Simulation summary

compound, space group, system, theory, remark, result, lab value
Al2InScN4, P2/m, "[001], [010] shear strain component = +2.4%", PBEsol, -, average nearest-neighbor distance 2.103 Å; minimum first-shell coordination distance d_min of In 2.246 Å; maximum first-shell bond length around indium 2.285 Å, -
Mo4WS10, Cm, biaxially strained by +3% in the (100) plane, GFN1-xTB (tight binding), -, V/N 18 Å3/atom, -
FeCoNi2, P-3m1, -, PBE, -, D(E) averaged from about 0.2 eV below to about 0.2 eV above EF 1.077 states/eV per atom; Fermi-surface average of vF 2.828 10⁵ m/s; degree of spin polarisation around EF -68.87 %; largest on-site spin moment 2.502 μ_B; Drude plasma energy ħω_p averaged over directions 5.850 eV; ωp (basal plane) 6.255 eV, -
Ba3CdF8, Pm-3m, -, PET-MAD-S 1.6 (machine-learned potential), -, G_VRH 21.51 GPa; VRH-averaged elastic modulus E 58.28 GPa; elastic stiffness coefficient c11 107.8 GPa; elastic stiffness coefficient c12 46.34 GPa; elastic stiffness coefficient c44 16.89 GPa; Poisson's ratio (Voigt–Reuss–Hill average) 0.355, -
TiVZn6, P4/mmm, -, PET-MAD-S 1.6 (machine-learned potential), -, G_VRH 55.87 GPa; VRH-averaged elastic modulus E 142.8 GPa; elastic stiffness coefficient c11 151.5 GPa; elastic stiffness coefficient c12 83.99 GPa; elastic stiffness coefficient c13 86.26 GPa; elastic stiffness coefficient c33 147.5 GPa, -
PdFe2Ru, P4/mmm, uniaxial [100] strain of -1.6%, PBEsol, doubtful, D(E) averaged from about 0.4 eV below to about 0.4 eV above EF 1.268 states/eV per atom; largest on-site spin moment 2.819 μ_B; strain energy per atom 0.932 meV per atom; σ_uniaxial (tensile > 0) -1.317 GPa, -
AlLiS2, R3m, lattice fixed to that of LiAlSe2, PET-OMat-S (machine-learned potential), without LO-TO splitting, maximum zone-center phonon frequency (no LO-TO splitting) 522 cm^-1, -
Al3Cu3Co, Imm2, biaxially strained by +2.25% in the (100) plane, TPSS, -, D(E) averaged from about 0.2 eV below to about 0.2 eV above EF 0.375 states/eV per atom, -
Tl2Ba, P63/mmc, biaxially strained by +1% in the (0001) plane, LDA, doubtful, D(E) averaged from about 0.2 eV below to about 0.2 eV above EF 0.159 states/eV per atom, -
MnCoSSe, R3m, -, PET-OMat-S (machine-learned potential), doubtful, V/N 16 Å3/atom, -
InBN2, P3m1, -, PBE+SOC, -, hole eff. mass (directional harmonic avg.) 0.389 m_e, -
wurtzite BP, P63mc, uniaxial [11-20] strain of -3%, PBE, -, lattice parameter a 3.185 Å; c-axis lattice parameter 5.310 Å; ρ 3.029 g/cm^3; average nearest-neighbor distance 1.935 Å; minimum first-shell coordination distance d_min of B 1.935 Å; maximum first-shell bond length around boron 1.980 Å, "unstrained BP (cubic, F-43m): density = 2.9 g/cm³ (298 K)"
CuRb2SbBr6, P-3m1, -, RPBE+U, -, theoretical smallest direct gap 2.245 eV, -
ScInSiGeO7, P1, -, PBE0, -, theoretical VBM–CBM gap 5.9 eV, -
BiGaFe6, P-6m2, -, SevenNet-0 (machine-learned potential), -, elastic stiffness coefficient c44 21.62 GPa, -
In2O3, R3m, -, HSE06, -, theoretical VBM–CBM gap 2.0 eV, "In2O3 (Ia-3): optical gap = 3.7 eV (roughly, the onset of strong absorption, above a weak onset, at an unstated temperature)"
LiAg2Cl2Br, P3m1, biaxially strained by -1.5% in the (0001) plane, GLLB-SC, doubtful, hole eff. mass (directional harmonic avg.) 0.782 m_e, -
TlNi2S2, I4/mmm, -, LDA, -, E_f -0.5 eV atom⁻¹, -
LiHN2O6, R32, -, PBE, -, theoretical VBM–CBM gap 0.0 eV, -
PbSc2S4, Pnma, biaxially strained by +1.2% in the (001) plane, PBEsol, -, V/N 21 Å3/atom, unstrained PbSc2S4 (Pnma): volume = 21.40 Å³/atom (diffraction)
CdMg2Cu3Sb4, P-42m, -, TPSS, -, D(E) averaged from about 0.2 eV below to about 0.2 eV above EF 0.400 states/eV per atom, -
WTiSSe3, P3m1, -3% biaxial strain in the (0001) plane, r2SCAN+rVV10, -, theoretical VBM–CBM gap 0.0 eV, -
SrBi2Ta2O9, I4/mmm, -3% biaxial strain in the (001) plane, PET-OMAD-S (machine-learned potential), -, V/N 13 Å3/atom, unstrained SrBi2Ta2O9 (I4/mmm): volume = 13.85 Å³/atom (diffraction)
HfGeSiO6, P2, -, r2SCAN, -, ρ 3.864 g/cm^3; average nearest-neighbor distance 1.689 Å; lattice parameter a 5.314 Å; lattice constant b 6.090 Å; c-axis lattice parameter 5.606 Å; lattice parameter β (conventional cell) 117.3 degrees, -
AlIn3Sb4, Pmm2, biaxially strained by -0.75% in the (100) plane, PBE0, -, theoretical VBM–CBM gap 1.5 eV, -
MgSiO3, Cm, at 10 GPa, PBEsol, -, V/N 9 Å3/atom, MgSiO3 (Pbca) at ambient pressure: volume = 10.39 Å³/atom (diffraction)
Zn2Na2SiSe, P4mm, -, PET-OMAD-S (machine-learned potential), -, E_f -0.3 eV atom⁻¹, -
SiSbCl, P3m1, -, rev-vdW-DF2, -, theoretical VBM–CBM gap 0.0 eV, -
MoSeTe, -, "2D sheet, biaxially strained in plane by +3%", PBE, without LO-TO splitting, maximum zone-center phonon frequency (no LO-TO splitting) 307 cm^-1, -
wurtzite ZnSe, P63mc, -, PBEsol, -, lowest optical phonon frequency at Γ (imaginary shown as negative) 54.55 cm^-1, -
BiScO3, P63/mmc, -, PET-MAD-S 1.6 (machine-learned potential), -, V/N 15 Å3/atom, BiScO3 (C2): volume = 13.73 Å³/atom (diffraction)
Zn2HgSeTe2, P3m1, biaxially strained by -3.6% in the (0001) plane, Stillinger-Weber (force field), -, V/N 27 Å3/atom, -